First-principles data

Calculations on B2AsN (P-4m2) with PBE yield an average volume per atom of 10 Å³ per atom.
Calculations on Rb2PtC2 (P-3m1) (+1.5% (0001) biaxial strain) with PET-OMat-S (machine-learned potential) yield a κ_l,avg (300 K) of 4.757 W/mK, a 300 K lattice thermal conductivity (LTC) transverse to the c axis of 0.948 W/mK, a c-axis component of the lattice thermal conductivity tensor at 300 K of 12.38 W/mK and an isotopically pure lattice thermal conductivity κ_pure at 300 K, averaged over x, y and z of 4.804 W/mK.
Calculations on TiIr3 (I4/mmm) with r2SCAN yield an E_f of -0.6 eV atom⁻¹.
Calculations on AlB2 (P6/mmm) with PBEsol yield a density of states within about 0.2 eV of the Fermi energy of 0.124 states/eV per atom, a ħω_p (directional average) of 9.040 eV, a bare in-plane plasma frequency ω_p,ab of 8.361 eV, an intraband plasma frequency ω_p (E ∥ c) of 10.26 eV, a ⟨ρλ⟩ (orientational average) of 9.002 10⁻¹⁶ Ω m² and a ρ_0λ within the basal plane of 10.82 10⁻¹⁶ Ω m².
With PBEsol, we obtain for GaAl2NAs2 (I-4m2) (remark: without LO-TO splitting) a top zone-centre optical mode of 461 cm-1.
With PBEsol, we obtain for ordered K0.5Na0.5H (P4/mmm) a G_Hill of 13.82 GPa, a Young's modulus (Voigt–Reuss–Hill average) of 33.04 GPa, a max. Γ phonon freq. (computed cell) of 812.9 cm-1, a polycrystalline Poisson's ratio ν (Hill average) of 0.196, a polycrystalline longitudinal sound velocity of 5.007 km s⁻¹ and a speed of sound (shear waves, polycrystal) of 3.080 km s⁻¹.
Calculations on rock-salt HfN with r2SCAN yield an average volume per atom of 12 Å³ per atom. Experimentally, HfN (Fm-3m) has a volume of 11.53 Å³/atom (diffraction).
Calculations on ordered InP0.5Sb0.5 (R3m) with PET-OMAD-S (machine-learned potential) yield an E_f of -0.1 eV atom⁻¹.
With MACE-MPA-0 (machine-learned potential), we obtain for NiGa (Pm-3m) (in the RuGa lattice) a bulk modulus B of 70 GPa.
With PBEsol, we obtain for TaMo2CN2 (P-6m2) a crystal density of 11.18 g/cm^3, an average nearest-neighbor distance ⟨d_NN⟩ of 2.181 Å, an a-axis length of 2.893 Å, a c lattice constant of 8.456 Å and an average distance from the Mo site to its 6 nearest neighbors of 2.179 Å.
Calculations on bcc Na with PW91 yield an average volume per atom of 36 Å³ per atom. Experiment gives Na (Im-3m) a volume of 39.49 Å³/atom (293 K, diffraction).
With PBEsol, we obtain for CsCl-type RuAl a density of states within about 0.2 eV of the Fermi energy of 0.778 states/eV per atom, a ⟨v_F⟩ of 5.671 10⁵ m/s, a ħω_p (directional average) of 7.863 eV and a ⟨ρλ⟩ (orientational average) of 5.534 10⁻¹⁶ Ω m².
Calculations on cubic CdSe (F-43m) (+1.6% (111) biaxial strain) with PBEsol (remark: without LO-TO splitting) yield a top zone-centre optical mode of 164 cm-1. Experiment gives unstrained CdSe (zincblende, F-43m) a zone-centre TO phonon of 169 cm⁻¹ (300 K).
With PET-OMat-S (machine-learned potential), we obtain for antifluorite Li2S (Fm-3m) an average volume per atom of 15 Å³ per atom. When it is measured, the volume is 15.62 Å³/atom (diffraction).
With PET-MAD-S 1.6 (machine-learned potential), we obtain for body-centered cubic Ba ([111] axis strained uniaxially by +2.4%) an average volume per atom of 64 Å³ per atom. Measurements on unstrained Ba (Im-3m) find a volume of 62.50 Å³/atom (5 K, diffraction).
With PBEsol, we obtain for AlB2-type TiB2 an a-axis length of 3.019 Å, a c lattice constant of 3.186 Å, a crystal density of 4.588 g/cm^3, an average nearest-neighbor distance ⟨d_NN⟩ of 1.949 Å, a minimum distance from Ti to its nearest neighbors of 2.361 Å and a distance from Ti to its farthest first-shell neighbor of 2.361 Å. In experiments on it, a = 3.032, c = 3.231 Å (hexagonal) and the density is 4520 kg/m³ (hexagonal).
With GW (G₀W₀@PBE), we obtain for beta-SiC (+0.5% (001) biaxial strain) a computed bandgap energy of 2.1 eV. In experiments on unstrained SiC (3C, F-43m), the band gap is 2.36 eV (298 K).
With PET-OMAD-S (machine-learned potential), we obtain for BaHg (R-3m) a G_Hill of 14.08 GPa, a Young's modulus (Voigt–Reuss–Hill average) of 35.94 GPa, an elastic constant C11 of 46.66 GPa, an elastic constant C12 of 17.51 GPa, an elastic constant C13 of 16.00 GPa and an elastic constant C33 of 48.24 GPa.
Calculations on CsLaS2 (R-3m) with LDA yield an average volume per atom of 31 Å³ per atom.
With PBE, we obtain for ordered Cd0.5Hg0.5S (P-4m2) a formation energy referenced to the F-43m phases of HgS and CdS of 4.008 meV atom⁻¹.
Calculations on ordered Mg0.5Cd0.5 (Pmma) with r2SCAN yield a density of states within about 0.4 eV of the Fermi energy of 0.273 states/eV per atom.
With PBEsol, we obtain for ScInAlN3 (P3m1) a min. optical phonon freq. at Γ (imag. as negative) of 131.4 cm-1, an average electronic part of the relative permittivity of 8.195, a n_avg (long-wavelength limit, mean over directions) of 2.863 and a n_e − n_o of 0.000.
Calculations on InAlO3 (R3m) with PBEsol yield an a-axis length of 3.242 Å, a c lattice constant of 17.93 Å, a crystal density of 5.791 g/cm^3, an average nearest-neighbor distance ⟨d_NN⟩ of 1.938 Å, a minimum distance from In to its nearest neighbors of 2.159 Å and a distance from In to its farthest first-shell neighbor of 2.179 Å.
Calculations on Ca2ZnP2 (I4/mmm) with PET-OMat-S (machine-learned potential) yield an elastic constant C44 of 4.26 GPa and a polycrystalline Poisson's ratio ν (Hill average) of 0.331.